Computed values

crystal & symmetry & functional & volume [Å³/atom] & observed \\
\hline
monoclinic ZrHfTi$_{2}$O$_{8}$ & #3 & PBE+U & 13.3 & - \\
CdHg2S3 & Cmc21 & Stillinger-Weber (force field) & 25.0 & - \\
vanadium dioxide(R) & - & DFT (PBE) & 9.9 & volume 9.77 Å³/atom (diffraction) \\
TiMoSi2 & Pmn21 & DFT (PBEsol) & 14.2 & - \\
CuAu-I-type Ga$_{2}$SbAs & - & DFT (PBE) & 26.8 & - \\
HgTe & F-43m & PET-OMAD-S (machine-learned potential) & 34.7 & volume 33.50 Å³/atom (diffraction) \\
orthorhombic SnGeO$_{4}$ & #71 & DFT (PBE) & 11.2 & - \\
trigonal Al$_{2}$PSb & #156 & DFT (PBEsol) & 24.6 & - \\
rock-salt AlAs & Fm-3m & DFT-LDA & 18.0 & AlAs (F-43m): volume 22.67 Å³/atom (diffraction) \\
orthorhombic TaNbAsP & #44 & DFT (PBEsol) & 16.3 & - \\
monoclinic KScHfSnO$_{6}$ & #6 & DFT (PBE) & 14.2 & - \\
orthorhombic InPbI$_{3}$ & #63 & DFT (PBE) & 43.0 & - \\